First-principles data

Al1 Cr1 Ni1 Ti1 (F4̄3m), +1.2% uniaxial strain parallel to [001]; HSE06; magnetic moment 1.25 μB/atom
ScSbNi2O6 (R3); HSE06 (remark: not the ground state); magnetic moment 0.40 μB/atom
Ni3SeO5 (R3); TASK; magnetic moment 0.67 μB/atom
VSe (P63/mmc), -1.6% biaxial strain in the (0001) plane; PBEsol (remark: not the ground state); magnetic moment 0.96 μB/atom
Ga1 Ge1 Mn1 (P4/nmm), shear strain of +2.25% between the [110] and [001] directions; HSE06; magnetic moment 1.27 μB/atom [measured: unstrained Ga1 Ge1 Mn1 (P4/nmm): net moment 0.553 μB/atom (at 4.2 K, from the saturation magnetisation)]
As2 Ba1 Co1 Ni1 (I4̄m2), with the lattice vectors of BaCoNiP₂; LDA; magnetic moment 0.09 μB/atom
Ba3 Co1 N2 O1 (P4/mmm); r2SCAN; magnetic moment 0.42 μB/atom
Ba2 Cr1 O6 Ta1 (Fm3̄m); Hartree-Fock (remark: not the ground state); magnetic moment 0.30 μB/atom
C2 Cu1 N2 S2 (P1̄); r2SCAN+D4 (remark: not the ground state); magnetic moment 0.14 μB/atom
Ba2 N2 Ni1 (Fmmm); PBEsol (remark: doubtful: it relaxed to a cell whose proportions differ from the given one's by over 8%); magnetic moment 0.00 μB/atom
Mn2CoAl (F-43m), +1.5% biaxial strain in the (110) plane; r2SCAN+rVV10 (remark: doubtful: the run may have ended in a false, metastable or unconverged electronic or spin state); magnetic moment 2.00 μB/atom [measured: unstrained Mn2CoAl (F-43m): saturation moment per atom 0.4875 μB (polycrystal, 5 K, SQUID)]
CuAl2-type iron digermanide, (110) plane strained biaxially by +2.4%; PBEsol+SOC; magnetic moment 0.44 μB/atom
Au2 Eu1 P2 Sr1 (Imm2), with the lattice vectors of SrCaAu₂P₂; SOGGA; magnetic moment 1.17 μB/atom
CsNaMoCl6 (P312), -1.2% biaxial strain in the (0001) plane; TASK; magnetic moment 0.22 μB/atom
Mg1 Ni1 O2 (Pmmm); TASK; magnetic moment 0.00 μB/atom
PrAuPb (P63mc); HSE06; magnetic moment 0.68 μB/atom